SevenNet-0+D3(BJ) (machine-learned potential) gives LaScO3 (P63/mmc) a V/N of 15.1 Å³ per atom. As measured, LaScO3 (Pnma) has a volume of 13.31 Å³/atom (diffraction).
DFT-LDA predicts that CZnZr₃ (Pm3̄m) has a V/N of 17.4 Å³ per atom.
r2SCAN meta-GGA gives In2B2AsP3 (P3m1) a V/N of 18.4 Å³ per atom.
optPBE-vdW predicts that KZrSbO5 (C2/c) has a V/N of 16.3 Å³ per atom.
DFT (PBEsol) gives Cu₂GeHgS₂Se₂ (C2) a V/N of 21.0 Å³ per atom.
r2SCAN meta-GGA predicts that InGaPAs (R3m) (-1.5% biaxial strain in the (0001) plane) has a V/N of 23.7 Å³ per atom.
DFT (PBEsol) gives AlAuMg (F4̄3m) a V/N of 19.6 Å³ per atom.
OFR2 predicts that baddeleyite-type NbNO (P21/c) (+1% biaxial strain in the (010) plane) has a V/N of 10.8 Å³ per atom. As measured, unstrained NbNO (P21/c) has a volume of 10.65 Å³/atom (diffraction).
r2SCAN meta-GGA gives ScSO (Cmce) a V/N of 14.1 Å³ per atom.
CHGNet 0.3.0 (machine-learned potential) predicts that AlO₃Sr (Pm3̄m) has a V/N of 11.3 Å³ per atom.
MACE-MPA-0 (machine-learned potential) predicts that LaAu3Cu2 (P6/mmm) has a V/N of 19.4 Å³ per atom.
r2SCAN meta-GGA predicts that RhPt (P4/mmm) has a V/N of 14.5 Å³ per atom.
DFT (PBEsol) gives Cu3Au-type Ni₃Pt (ε_biax = +1.5% in the (001) plane) a V/N of 11.8 Å³ per atom.
r2SCAN+D3(BJ) predicts that SbSe₃Si (R3̄) has a V/N of 26.4 Å³ per atom.
AM05 gives SeSr (R3m) a V/N of 30.4 Å³ per atom. Measurements on SeSr (Fm-3m) find a volume of 30.23 Å³/atom (diffraction).
HSE06 hybrid DFT gives CuAlCl4 (I-4) a V/N of 27.4 Å³ per atom. In the lab, CuAlCl4 (Pna21) shows a volume of 25.06 Å³/atom (293 K, diffraction).
r2SCAN meta-GGA gives GaBP2 (R3m) a V/N of 15.8 Å³ per atom.
r2SCAN meta-GGA gives LaAl3 (Pm-3m) a V/N of 21.9 Å³ per atom.
r2SCAN+rVV10+SOC gives NaCdP (P63/mmc) a V/N of 21.9 Å³ per atom.
DFT (PBEsol) gives MoO₄W (Cmmm) (-1.5% uniaxial deformation along [001]) a V/N of 10.8 Å³ per atom.
r2SCAN+rVV10 gives AgNi₃Pd (C2/c) a V/N of 12.8 Å³ per atom.
DFT (PBEsol) gives AuCa₃Pd₂ (P4/mmm) a V/N of 21.5 Å³ per atom.
SevenNet-l3i5 (machine-learned potential) predicts that Cd₃In₃P₃SSe₂ (Cm) (at 1 GPa) has a V/N of 27.1 Å³ per atom.
PET-OMat-S (machine-learned potential) predicts that zinc-blende BeSe (ε_biax = +0.5% in the (001) plane) has a V/N of 17.5 Å³ per atom.